1. CrZr2NbN4 (space group I-4m2): r2SCAN average DOS within approximately ±0.2 eV of the Fermi level 0.321 states/eV per atom, DOS spin polarization near E<sub>F</sub> 19.62 %, highest spin magnetic moment among all atomic sites 3.181 μB
2. La2Cu2O5 (space group Pbam), -1.2% biaxial strain in the (001) plane: r2SCAN length of lattice vector a 5.372 Å, cell length b 10.38 Å, lattice parameter c 3.925 Å, ρ 7.360 g/cm^3, average nearest-neighbour interatomic distance 2.028 Å, smallest first-neighbour distance of copper 1.883 Å; vs observed: La2Cu2O5 (Pbam): a = 5.546, b = 10.472, c = 3.88 Å (296 K, diffraction, on the paper's own axes)
3. NbAl6 (space group C2/m): PBEsol average DOS within approximately ±0.2 eV of the Fermi level 0.486 states/eV per atom
4. stannite Cu<sub>2</sub>ZnGeSe<sub>4</sub>: r2SCAN+D3(BJ) (remark: doubtful: the gap is so narrow that the bands may be crossed or inverted) calculated bandgap energy 0.08 eV; vs observed: Cu2ZnGeSe4 (phase not stated): band gap = 1.6 eV (direct)